HSE06@PBE run on ordered Na1.5Li1.5Sb in P3m1 finished: computed minimum direct energy gap = 1.524 eV
GW (G0W0 from PBEsol) run on titanium orthosilicate in Cmmm finished: computed minimum direct energy gap = 2.850 eV
PBE0@PBE run on InPS4 in I-4, +2% biaxial strain in the (001) plane finished: computed minimum direct energy gap = 4.284 eV; vs lab value: unstrained InPS4 (I-4): band gap = 3.44 eV
HSE06@PBE run on ordered Ba0.5Sr0.5ZrO3 in Amm2 finished: computed minimum direct energy gap = 5.477 eV
GGA-PBEsol run on ditantalum pentoxide in I4/mmm finished: computed minimum direct energy gap = 1.638 eV; vs lab value: Ta2O5 (Amm2): band gap = 4.0 eV (powder, diffuse reflectance)
DFT-LDA run on InSb3Se2Te4, 2D form finished: computed minimum direct energy gap = 0.755 eV
revPBE run on ordered YSc1.5Ga0.5N3 in P3m1 finished: computed minimum direct energy gap = 1.119 eV
mBJ run on bixbyite diindium trioxide in Ia-3 finished: computed minimum direct energy gap = 3.057 eV; vs lab value: band gap = 2.9 eV (bixbyite)
HSE06@PBE run on zinc-blende gallium(III) antimonide in F-43m, pressurized to 4 GPa finished: computed minimum direct energy gap = 0.936 eV; vs lab value: GaSb (F-43m) at ambient pressure: band gap = 0.8 eV (80 K, optical absorption edge)
PBE0 run on bismuth sulphide in R-3m, same cell size and shape as Bi2Se3 finished: computed minimum direct energy gap = 2.005 eV; vs lab value: Bi2S3 (Pnma): smallest direct gap = 1.7 eV (electrodeposited film)
HSEsol run on ordered InP0.5As0.5 in P3m1 finished: computed minimum direct energy gap = 0.849 eV
HSE06@PBE run on Mg2ZnO3 in P-3m1, +2% biaxial strain in the (0001) plane finished: computed minimum direct energy gap = 5.207 eV
r2SCAN meta-GGA run on Al2GaBAs4 in Cm finished: computed minimum direct energy gap = 0.543 eV
rev-vdW-DF2 run on Mo4SSeTe6 in P3m1 (remark: doubtful: the gap is so narrow that the bands may be crossed or inverted) finished: computed minimum direct energy gap = 0.131 eV
revTPSS run on Cd2Zn3S3Se2 in R3m finished: computed minimum direct energy gap = 0.845 eV
AM05 run on ordered PbHf0.5Zr0.5O3 in Fm-3m finished: computed minimum direct energy gap = 2.364 eV
GGA-PBEsol run on yttrium orthoniobate in P-4m2 finished: computed minimum direct energy gap = 2.038 eV; vs lab value: YNbO4 (C2/c): optical gap = 4.3 eV (luminescence excitation spectrum)
GGA-PBEsol run on GeSi2N4 in Pm, uniaxial [010] strain of +1.5% finished: computed minimum direct energy gap = 3.616 eV
GGA-PBE run on GaAl7As8 in P-4m2, +1% biaxial strain in the (001) plane finished: computed minimum direct energy gap = 1.327 eV
PBEsol+D3 run on CuSbBr4 in P2/m finished: computed minimum direct energy gap = 0.840 eV
r2SCAN meta-GGA run on bismuth selenide chloride in Pnma, pressurized to 4.5 GPa finished: computed minimum direct energy gap = 1.551 eV
PBE+D3(BJ) run on ordered InP0.75As0.25 in Cm finished: computed minimum direct energy gap = 0.341 eV
HSE06@PBE run on Li2O in Fm-3m finished: computed minimum direct energy gap = 6.888 eV
SCAN run on Cs2Pd2PtS4 in Fmmm finished: computed minimum direct energy gap = 1.641 eV